With r²SCAN, we obtain for RuB (space group P6̄m2, No. 187) (+3.6% biaxial strain in the (11-20) plane) a lattice constant a of 2.921 Å, a lattice constant c of 2.947 Å, a density of 8.779 g/cm³, a mean distance to the nearest neighbour of 2.210 Å, a shortest distance from Ru to its first shell of neighbours of 2.210 Å and a longest distance from Ru to its first shell of neighbours of 2.247 Å. In experiments on unstrained RuB (P-6m2), a = 2.851, c = 2.855 Å (experimental value quoted from the source's ref. 10).
With DFT-LDA, we obtain for ordered Sn₀.₅Ge₀.₅ (space group F4̄3m, No. 216) (-2.25% biaxial strain in the (110) plane) a volume of 26.9 Å³/atom.